Crystal & Symmetry & Theory & Cell volume per atom [Å³/atom] & measured \\
\hline
K3Mg2ZnAs3O12 & C2 & DFT-HSE06 & 18 & - \\
KCl (muriate of potash) & - & PET-OMAD-S (machine-learned potential) & 30 & volume 30.94 Å³/atom (diffraction) \\
orthorhombic Al3 Ga1 Pt10 Y2 & #38 & DFT-PBEsol & 16 & - \\
orthorhombic C2 Hf1 Ti1 & #59 & DFT-PBEsol & 11 & - \\
Ni2Ge3O8 & C2/m & MACE-MPA-0 (machine-learned potential) & 11 & - \\
BaPd2Al & Pmmn & SevenNet-l3i5 (machine-learned potential) & 25 & - \\
tetragonal Ag1 As1 Ga2 Te2 & #119 & vdW-DF2 & 32 & - \\
monoclinic As2 P1 Sb1 Si2 Zn2 & #5 & PET-MAD-S 1.6+D3(BJ) (machine-learned potential) & 22 & - \\
orthorhombic Cd1 Mg3 Se1 Te3 & #38 & DFT-r2SCAN & 32 & - \\
Hf2S3Se & P21/m & HSE06+D3 & 24 & - \\
HfZrS2Te2 & P2/m & r2SCAN+rVV10 & 27 & - \\
tetragonal Ir4 Ni1 Rh4 & #139 & PET-OMat-S (machine-learned potential) & 14 & - \\
rhombohedral Cl6 Cs1 Re1 & #148 & PET-OMat-S (machine-learned potential) & 32 & - \\
tetragonal GdNbO₄ (gadolinium orthoniobate) & #141 & DFT-PBEsol & 15 & - \\
YScAlInN4 & P2/m & WC & 12 & - \\
tetragonal Rh2 Sn2 Sr1 & #129 & PET-OMAD-S (machine-learned potential) & 22 & - \\
MgCd4SeTe4 & Cm & DFT-r2SCAN & 34 & - \\
rhombohedral As2 Hg1 K2 Na2 & #166 & DFT-r2SCAN & 33 & - \\
cubic Cl6 Fe1 Fr2 Na1 & #225 & DFT-HSE06 & 29 & - \\
trigonal Au1 Bi1 Cu1 In1 & #156 & PET-MAD-S 1.6 (machine-learned potential) & 22 & - \\
ScGa & Cmcm & PET-MAD-S 1.6 (machine-learned potential) & 20 & volume 19.98 Å³/atom (diffraction) \\
monoclinic AgCNS & - & DFT-PBEsol & 17 & volume 17.71 Å³/atom (diffraction) \\
orthorhombic Cd4 S1 Se1 Te2 & #47 & DFT-r2SCAN & 25 & - \\
tetragonal Au4 Ca5 Pd1 & #123 & DFT-r2SCAN & 23 & - \\
orthorhombic Ba1 Bi2 Mg2 & #69 & PET-OMAD-S (machine-learned potential) & 32 & Ba1 Bi2 Mg2 (P-3m1): volume 33.63 Å³/atom (diffraction) \\
tetragonal Ca4 Mg1 & #87 & PET-OMat-S (machine-learned potential) & 38 & - \\
D023 zirconium trialuminide & #139 & DFT-r2SCAN & 17 & volume 17.28 Å³/atom (diffraction) \\
hexagonal WB₄ (tungsten tetraboride) & #194 & SevenNet-l3i5 (machine-learned potential) & 8 & - \\
tetragonal Ca1 Ga1 Ge1 Rh2 & #129 & PET-OMAD-S (machine-learned potential) & 17 & - \\
monoclinic K1 S1 Se3 Si1 Y1 & #4 & DFT-r2SCAN & 27 & - \\
Sc2CuAuGa2 & Pmc21 & PET-MAD-S 1.6 (machine-learned potential) & 17 & - \\
monoclinic Ga1 Ir2 Ti8 & #12 & MACE-MPA-0 (machine-learned potential) & 16 & - \\